First-principles data

At the DFT-LDA level, Zn2Pd (space group P-3m1) shows an E_f of -0.26 eV per atom.

At the r2SCAN meta-GGA level, AlZrIn6 (space group P4/mmm) shows a DOS within ~0.2 eV of EF of 0.367 states/eV per atom.

According to r2SCAN meta-GGA, wurtzite BP ((11-20)-plane biaxial strain: +2.25%) has a computed smallest valence-to-conduction band gap at the same k-point of 2.637 eV. Experimentally, BP (F-43m) has a smallest direct gap of 4.25 eV (film, photo- and electroreflectance).

According to PBEsol on HSE06 bands + SOC, Al3AsSb2 (space group I-4m2) has an orientation-averaged electron mobility at 300 K of 1848 cm² V⁻¹ s⁻¹, a 300 K electron mobility parallel to the basal plane of 1982 cm² V⁻¹ s⁻¹, an electron mobility parallel to c at 300 K of 1579 cm² V⁻¹ s⁻¹, a directionally averaged electron mobility in the plane of the applied strain at T = 300 K of 1982 cm² V⁻¹ s⁻¹, a μn (300 K, normal to strain plane) of 1579 cm² V⁻¹ s⁻¹ and a direction-averaged hole drift mobility at 300 K of 632.6 cm² V⁻¹ s⁻¹.

According to HSE06 hybrid DFT, Zn2CaBaSi2 (space group P-3m1) has a DOS within ~0.2 eV of EF of 0.122 states/eV per atom, a shear modulus (VRH average) of 41.50 GPa, an aggregate Young's modulus Y (VRH) of 97.97 GPa, a C11 of 132.9 GPa, a C12 of 20.69 GPa and a C13 of 27.42 GPa.

At the HISS level, CdNi4Yb (space group F-43m) ((111)-plane biaxial strain: -3%) shows a computed energy band gap of 0.00 eV.

At the PET-OMAD-S (machine-learned potential) level, AlGa4ScN6 (space group P3m1) shows an E_f of -0.91 eV per atom.

At the rev-vdW-DF2 level, ZrScLa2P4 (space group P2/m) shows a computed energy band gap of 0.00 eV.

At the r2SCAN+D4 level, BiInSb2O6 (space group Pc) (remark: doubtful) shows a hole effective mass (harmonic mean over directions) of 2.434 m_0.

At the HISS level, ordered AlAs0.6Sb0.4 (space group R3m) (constrained to the Ga5As3Sb2 lattice) shows a computed smallest valence-to-conduction band gap at the same k-point of 1.733 eV.

According to r2SCAN meta-GGA, Ni4PdMo (space group F-43m) has a volumetric mass density of 10.24 g/cm^3, an average nearest-neighbor distance ⟨dNN⟩ of 2.453 Å, a unit-cell parameter a of 6.569 Å and an average distance from the Mo site to its 16 nearest neighbors of 2.753 Å.

At the DFT (PBEsol) level, Mo2Pt3Ag3 (space group Amm2) (remark: doubtful) shows a λe-ph of 0.663 and an electronic mean free path at T = 300 K of 1.360 nm.